Simulation summary

Crystal  Symmetry  System  observed  Theory  Remark  Result
AuAgHg2  Fm-3m  -  -  MACE-MPA-0 (machine-learned potential)  -  volume per atom 20 Å³/atom
tetragonal Sb  I4$_{1}$/amd, #141  -  Sb (R-3m): volume = 30.21 Å³/atom (299 K, diffraction)  PET-OMat-S (machine-learned potential)  -  volume per atom 29 Å³/atom
tetragonal RbPb$_{2}$I$_{5}$  I4/mcm, #140  under an applied pressure of 6 GPa  -  PBE0@PBE  -  calculated smallest direct gap 2.812 eV
orthorhombic BC$_{2}$N  Pmm2, #25  (100)-plane biaxial strain: -0.75%  unstrained BC2N (phase not stated): band gap = 2.0 eV  HSE06@PBE  -  calculated band-gap energy 2.8 eV
monoclinic Cd$_{2}$ZnCl$_{6}$  C2/m, #12  (010)-plane biaxial strain: +0.8%  -  LDA  -  electron effective mass 0.32 m₀
orthorhombic Li$_{2}$SiO$_{3}$  Cmc2$_{1}$, #36  -3.6% (001) biaxial strain, out-of-plane dimension fixed  -  r²SCAN  -  mean distance to the closest neighbouring atom 1.688 Å; minimum first-shell coordination distance d$_{min}$ of O 1.583 Å; largest O–ligand distance in the first coordination shell 1.679 Å
tetragonal LaInAs  I4$_{1}$md, #109  -  -  PET-OMat-S (machine-learned potential)  -  E$_{f}$ -0.7 eV atom⁻¹
rhombohedral ScBi$_{2}$FeO$_{6}$  R3, #146  -  -  PBEsol+U  not the ground state  hole conductivity effective mass (directional harmonic mean) 1.607 m₀; maximum spin magnetic moment on a single atom 4.242 μB
orthorhombic Ti$_{2}$Sn$_{3}$O$_{10}$  Cmmm, #65  -  -  r²SCAN  -  calculated band-gap energy 2.2 eV
tetragonal PtNi$_{3}$CuAl$_{3}$  P4mm, #99  -  -  GGA-PBE  -  calculated band-gap energy 0.0 eV
Li6NBr3  Fm-3m  -  -  GGA-PBE  -  relative total energy (I4/m phase taken as zero) 28.38 meV/atom
h-ScN  -  -  -  PET-OMat-S (machine-learned potential)  -  frequency of the lowest Γ-point optical mode (negative values denote imaginary frequencies) 272.6 cm^-1
orthorhombic Ti$_{8}$CN$_{3}$  C222, #21  (001)-plane biaxial strain: +3%  -  GGA-PBEsol  -  mean density of states in a window of roughly ±0.4 eV centred on E$_{F}$ 0.520 states/eV per atom; E(ε) − E(0) 19.86 meV/atom; half-trace of the in-plane stress tensor (compression negative) 8.363 GPa
alpha-LiAlO$_{2}$  -  (0001)-plane biaxial strain: +1.5%  -  HSE06@PBE  -  calculated band-gap energy 7.9 eV
TaSnSi  P3212  -  -  GGA-PBEsol  -  mean density of states in a window of roughly ±0.2 eV centred on E$_{F}$ 0.427 states/eV per atom
trigonal CuSbCl$_{2}$I$_{2}$  P3m1, #156  -  -  LDA  -  mean density of states in a window of roughly ±0.2 eV centred on E$_{F}$ 0.652 states/eV per atom
rhombohedral CdTiO$_{3}$  R3c, #161  in the ZnTiO$_{3}$ lattice  unstrained CdTiO3 (Pnma): band gap = 2.8 eV (powder, diffuse reflectance)  GGA-PBEsol  -  calculated band-gap energy 2.4 eV
AlB2-type NbB2  P6/mmm  +2% uniaxial strain along [0001]  unstrained NbB2 (AlB2 type, P6/mmm): band gap = 0 eV (a metal, no gap)  LDA  -  calculated band-gap energy 0.0 eV
trigonal ScTaInC  P3m1, #156  ordering with P3m1 symmetry, 33% of pairs unlike  -  LAK  doubtful: it includes the strain energy of another functional's geometry  energy difference ΔE with respect to the P$\bar{6}$m2 ordered configuration -4.710 meV/atom
monoclinic PtPd$_{2}$Cd  C2/m, #12  (100)-plane biaxial strain: +0.75%  -  GGA-PBEsol  -  mean density of states in a window of roughly ±0.2 eV centred on E$_{F}$ 0.870 states/eV per atom; avg. Fermi velocity v$_{F}$ 3.241 10⁵ m/s; half-trace of the in-plane stress tensor (compression negative) 2.070 GPa
α-Ga$_{2}$O$_{3}$  R$\bar{3}$c, #167  (0001)-plane biaxial strain: +1.2%  Ga2O3 (R-3c): refractive index = 2.01 (film, 269 nm, at 633 nm, spectroscopic ellipsometry); unstrained Ga2O3 (α, corundum, R-3c): electronic permittivity = 3.69  r²SCAN  -  frequency of the lowest Γ-point optical mode (negative values denote imaginary frequencies) 153.9 cm^-1; mean electronic dielectric constant ε$_{∞}$ 4.069; static refractive index n(0) averaged over directions 2.017; birefringence Δn (n$_{e}$ − n$_{o}$) -0.045
monoclinic Sc$_{3}$NiBC$_{3}$  Cm, #8  -  -  SevenNet-0 (machine-learned potential)  without LO-TO splitting  top zone-centre optical mode 1046 cm^-1
trigonal Sn$_{2}$GeSeTe$_{2}$  P3m1, #156  shear strain of +1.5% between the [1$\bar{1}$00] and [0001] directions  -  GGA-PBE  -  E(ε) − E(0) 0.460 meV/atom; shear stress σ$_{s}$ 0.337 GPa
AlNbAs$_{2}$Br$_{2}$  -  nanosheet, ε$_{biax}$ = +0.8% in plane  -  HSE06@PBE  -  calculated band-gap energy 1.1 eV
rhombohedral Bi$_{2}$Te$_{3}$  R$\bar{3}$m, #166  -  -  MACE-MPA-0+D3(BJ) (machine-learned potential)  -  frequency of the lowest Γ-point optical mode (negative values denote imaginary frequencies) 43.04 cm^-1
hexagonal AlB$_{5}$N$_{6}$  P$\bar{6}$2m, #189  (0001)-plane biaxial strain: +1.5%  -  LDA  -  calculated band-gap energy 3.1 eV
monoclinic Cu$_{2}$InScO$_{4}$  P2/m, #10  -  -  revTPSS  doubtful  hole conductivity effective mass (directional harmonic mean) 3.420 m₀
K2TaBiO6  P4/mmm  at 10 GPa  -  SevenNet-0 (machine-learned potential)  -  volume per atom 13 Å³/atom
RbSbF6  R-3  -1.2% biaxial strain in the (10-10) plane  -  AM05  -  calculated smallest direct gap 4.441 eV
trigonal Hf$_{2}$NbO$_{6}$  P$\bar{3}$m1, #164  (0001)-plane biaxial strain: +3%  -  MACE-MPA-0 (machine-learned potential)  -  volume per atom 11 Å³/atom
CdPb3O4  P4mm  on the lattice of CdSn3O4  -  PBE+D3(BJ)  -  hole conductivity effective mass (directional harmonic mean) 0.904 m₀
L12 Ni$_{3}$Au  -  -  -  LDA  without LO-TO splitting  top zone-centre optical mode 265 cm^-1